compound; symmetry; system; theory; remark; calculated band gap [eV]; measured
tantalum niobium oxide (TaNbO5); No. 6; +2.4% (001) biaxial strain; HSE06; -; 2.70; -
ordered MgSn0.5Ge0.5O2; No. 8; -2% [100] uniaxial strain; rev-vdW-DF2; -; 1.75; -
beta-PbO; Pbcm; -; HSE06@PBE; -; 2.98; band gap = 2.7 eV (orthorhombic, indirect)
lithium silver chloride (LiAgCl2); No. 166; -; PW91; -; 2.98; -
ordered TlMg0.5Zn0.5H3; No. 225; (110) biaxial strain, ε∥ = +2.4%, ε⊥ = 0; HSEsol; doubtful: the step to a band edge, which was taken from another method's bands, may not hold here; 1.50; -
Cd4MnSe5; R3m; at 2 GPa; PBE; -; 0.00; -
ordered Hf0.5Zr0.25Ti0.25O2; No. 12; -; PBEsol; -; 1.78; -
Pb8S6SeTe; R-3m; -1.5% uniaxial strain along [0001]; WC; -; 0.25; -
YSb3Te6; -; two-dimensional (2D) nanosheet; HSE06; -; 1.26; -
InZnSiN3; No. 9; -1.2% (001) biaxial strain; GW (G0W0 from PBE); -; 2.71; -
tin germanide (SnGe2); No. 12; +3% (001) biaxial strain; LDA; -; 0.00; -
tungsten nitride (W3N8); No. 65; -0.5% (100) biaxial strain; SCAN; -; 0.00; -
ordered Mg0.2Zn0.8O; No. 12; +1.5% [001] uniaxial strain; r2SCAN+D4; -; 2.08; Mg0.2Zn0.8O (wurtzite, P63mc): band gap = 3.58 eV (film, 300 K, UV-Vis transmittance and reflectance)
Cu4TiS4; I-42m; at 5 GPa; HSE03; -; 2.21; -
tantalum ruthenium boride (Ta3Ru5B2); No. 127; -3.6% strain along the [110] axis, no transverse cell relaxation; r²SCAN; -; 0.00; -
Pt-Ag-Cu-Al compound PtAgCuAl; No. 47; -; LDA; -; 0.00; -